Calculated properties

| Formula | Symmetry | Case | Theory | Result | observed |
|---|---|---|---|---|---|
| SnGe3S4 | C2/m | -3% biaxial strain in the (001) plane, other dimensions held | r2SCAN+rVV10 | theoretical energy gap 0.0 eV | Ge0.75Sn0.25S (Pnma): band gap 1.4 eV (nanostructure, diffuse reflectance) |
| La₂MnAlO₆ | P4/mmm | - | PBEsol | V/N 11 Å³ per atom | - |
| LaLuSc₂O₆ | P-3m1 | biaxially strained by -0.5% in the (0001) plane | CHGNet 0.3.0 (machine-learned potential) | V/N 14 Å³ per atom | - |
| RbBiF₄ | R-3m | - | SevenNet-l3i5 (machine-learned potential) | V/N 19 Å³ per atom | - |
| Ti₃SiS₈ | C2/m | - | SevenNet-0 (machine-learned potential) | bulk modulus B 56 GPa | - |
| BaPb | Cmcm | - | PBEsol | density of states at the Fermi level 0.404 states/eV per atom; ⟨v_F⟩ 3.864 10⁵ m/s | - |
| KGdSeTe | R3m | - | MACE-MPA-0+D3(BJ) (machine-learned potential) | elastic stiffness c44 22.02 GPa | - |
| γ-triphosphorus pentanitride | - | biaxially strained by +1.2% in the (001) plane | PBE0@PBE | theoretical energy gap 4.8 eV | P3N5 (amorphous): optical gap 5.1 eV (film, approximate value) |